Calculated properties

When RbCl (Fm-3m) is measured, the refractive index is 1.479 (at 2000 nm).
Task: estimate the r²SCAN+rVV10 with independent particles and HSE06's gap, at 589 nm result for B1 rubidium chloride (on the r2SCAN+rVV10 structure).
Answer: optical index n 1.56 and n_max − n_min 0.000

Experimentally, BN (F-43m) has a refractive index of 2.117 (cubic (zincblende), at 589 nm, 300 K). Experimentally, BN (hexagonal layered (hBN), P63/mmc) has a size of the birefringence of 0.9 (single crystal, at 250 nm, optically negative, imaging spectroscopic ellipsometry).
Task: estimate the r²SCAN0 result for boron nitride (F-43m, cubic) (remark: of the electrons alone, at long wavelengths).
Answer: optical index n 2.07 and n_max − n_min 0.000

Q: What does r2SCAN give for corundum-type Nb2Mg4O9 (remark: of the electrons alone, at long wavelengths)?
A: The optical index n is 1.95 and the n_max − n_min is 0.0195.

In the lab, ZnS (cubic, F-43m) shows a refractive index of 2.4 (at 632 nm, 298 K). In the lab, ZnS (wurtzite, P63mc) shows a size of the birefringence of 0.004 (single crystal, at 1400 nm).
Q: What does RPBE give for wurtzite ZnS (P63mc) (remark: of the electrons alone, at long wavelengths)?
A: The optical index n is 2.39 and the n_max − n_min is 0.0219.

Task: estimate the revPBE result for cobalt titanate (R-3, rhombohedral) (remark: of the electrons alone, at long wavelengths).
Answer: optical index n 3.50 and n_max − n_min 0.921

When CoGa2O4 (spinel, Fd-3m) is measured, the refractive index is 1.999 (single crystal, at 600 nm, ellipsometry).
Q: What does B3LYP give for inverse spinel cobalt gallate (Imma, orthorhombic) (remark: of the electrons alone, at long wavelengths)?
A: The optical index n is 2.00 and the n_max − n_min is 0.0229.

Q: What does RPBE give for CuDy2BaO5 (Pnma, orthorhombic) (remark: of the electrons alone, at long wavelengths)?
A: The optical index n is 2.49 and the n_max − n_min is 0.476.

When TlBr (Pm-3m) is measured, the refractive index is 2.418 (at 589 nm).
Task: estimate the PBEsol result for B2 thallium bromide (on the r2SCAN+rVV10 structure) (remark: on the structure from r²SCAN+rVV10, of the electrons alone, at long wavelengths).
Answer: optical index n 2.54 and n_max − n_min 0.000

As measured, CdTe (F-43m) has a refractive index of 2.84 (at 1000 nm, 295 K).
Task: estimate the HSEsol result for cadmium telluride (remark: of the electrons alone, at long wavelengths).
Answer: optical index n 2.68 and n_max − n_min 0.000

In the lab, Bi12GeO20 (I23) shows a refractive index of 2.6 (single crystal, at 633 nm).
Q: What does r²SCAN+D3 give for Bi12GeO20 (I23) (remark: of the electrons alone, at long wavelengths)?
A: The optical index n is 2.40 and the n_max − n_min is 0.000.

Q: What does HSEsol give for Y211 (Pnma, orthorhombic) (remark: of the electrons alone, at long wavelengths)?
A: The optical index n is 2.06 and the n_max − n_min is 0.0569.

Measurements on CdCr2Se4 (Fd-3m) find a refractive index of 3.02 (spinel, 298 K).
Task: estimate the RPBE result for spinel cadmium chromium selenide (remark: of the electrons alone, at long wavelengths).
Answer: optical index n 3.49 and n_max − n_min 0.000

Task: estimate the r²SCAN+D3 result for Mo10Ag6O33 (P-1, triclinic) (remark: of the electrons alone, at long wavelengths).
Answer: optical index n 2.26 and n_max − n_min 0.174

Task: estimate the PBE+D3 result for Ruddlesden-Popper Sr2TiO4 (I4/mmm) (remark: of the electrons alone, at long wavelengths).
Answer: optical index n 2.23 and n_max − n_min 0.0677

Task: estimate the revPBE result for langasite-type CTGS (remark: of the electrons alone, at long wavelengths).
Answer: optical index n 1.86 and n_max − n_min 0.0749

In experiments on AgGaS2 (I-42d), the refractive index is 2.4 (chalcopyrite) and the size of the birefringence is 0.054 (at 10600 nm).
Task: estimate the r²SCAN with independent particles and HSE06's gap, at long wavelengths result for chalcopyrite silver gallium sulfide (on the r2SCAN structure).
Answer: optical index n 2.43 and n_max − n_min 0.0549

In experiments on AgGaSe2 (I-42d), the refractive index is 2.8 (chalcopyrite) and the size of the birefringence is 0.033 (at 10600 nm).
Q: What does r²SCAN with independent particles and G0W0's gap give for chalcopyrite AgGaSe2 (I-42d) (on the r2SCAN structure) (remark: at long wavelengths)?
A: The optical index n is 2.66 and the n_max − n_min is 0.0386.

When InP (F-43m) is measured, the refractive index is 3.17 (at 1500 nm).
Q: What does r2SCAN give for indium phosphide (remark: of the electrons alone, at long wavelengths)?
A: The optical index n is 3.12 and the n_max − n_min is 0.000.

Q: What does r²SCAN+U+rVV10 with independent particles and G0W0's gap, at long wavelengths give for CdCl2-type NiCl2 (R-3m) (on the r2SCAN+U+rVV10 structure)?
A: The optical index n is 1.92 and the n_max − n_min is 0.0687.

In the lab, CaO (Fm-3m) shows a refractive index of 1.84 (lime, cubic, at 589 nm).
Task: estimate the r2SCAN result for rock-salt CaO (Fm-3m) (on the r2SCAN+D4 structure) (remark: of the electrons alone, at long wavelengths).
Answer: optical index n 1.88 and n_max − n_min 0.000

In the lab, KN3 (I4/mcm) shows a size of the birefringence of 0.14 (at 589 nm, approximate value).
Q: What does revPBE+D3 give for tetragonal potassium azide (remark: of the electrons alone, at long wavelengths)?
A: The optical index n is 1.57 and the n_max − n_min is 0.227.

In experiments on MgF2 (P42/mnm), the refractive index is 1.38 (tetragonal, anisotropic) and the size of the birefringence is 0.012 (single crystal, at 589.3 nm).
Q: What does PBEsol give for rutile magnesium fluoride (P42/mnm, tetragonal) (remark: of the electrons alone, at long wavelengths)?
A: The optical index n is 1.43 and the n_max − n_min is 0.0133.

As measured, CsI (Pm-3m) has a refractive index of 1.7876 (CsCl structure, at 589 nm, 298 K).
Q: What does PBEsol give for CsCl-type cesium iodide (remark: of the electrons alone, at long wavelengths)?
A: The optical index n is 1.87 and the n_max − n_min is 0.000.

Experiment gives NdScO3 (Pnma) a refractive index of 2.15 (film, ellipsometry at 400 nm).
Q: What does PBE give for neodymium scandate (Pnma, orthorhombic) (remark: of the electrons alone, at long wavelengths)?
A: The optical index n is 2.21 and the n_max − n_min is 0.0614.

Experimentally, BaSnO3 (Pm-3m) has a refractive index of 1.92 (single crystal, at 1800 nm, melt-grown).
Task: estimate the r2SCAN result for cubic barium stannate (remark: of the electrons alone, at long wavelengths).
Answer: optical index n 2.08

In experiments on Bi4Ge3O12 (I-43d), the refractive index is 2.15 (quoted scintillator value).
Task: estimate the r2SCAN result for Bi4Ge3O12 (I-43d) (on the r2SCAN+D4 structure) (remark: of the electrons alone, at long wavelengths).
Answer: optical index n 2.06 and n_max − n_min 0.000

Task: estimate the PBEsol result for lithium molybdate (R-3, rhombohedral) (remark: of the electrons alone, at long wavelengths).
Answer: optical index n 1.70 and n_max − n_min 0.00317

Measurements on ZnWO4 (P2/c) find a refractive index of 2.2.
Task: estimate the r2SCAN result for monoclinic zinc tungstate (remark: of the electrons alone, at long wavelengths).
Answer: optical index n 2.20 and n_max − n_min 0.158

Q: What does revPBE give for lithium zinc phosphate (Cc, monoclinic) (remark: of the electrons alone, at long wavelengths)?
A: The optical index n is 1.62 and the n_max − n_min is 0.0109.

Task: estimate the revPBE result for tetragonal spinel lithium zinc niobate (remark: of the electrons alone, at long wavelengths).
Answer: optical index n 2.11 and n_max − n_min 0.0636

Q: What does r2SCAN give for MgBa3Sb2O9 (P63/mmc, hexagonal) (on the r2SCAN+D4 structure) (remark: of the electrons alone, at long wavelengths)?
A: The optical index n is 1.92 and the n_max − n_min is 0.0285.

Measurements on CdP2 (P43212) find a refractive index of 3.422 (single crystal, at 632.8 nm, in the basal plane, 293 K).
Task: estimate the PBE result for β-cadmium diphosphide (P43212, tetragonal) (remark: of the electrons alone, at long wavelengths).
Answer: optical index n 3.15 and n_max − n_min 0.0985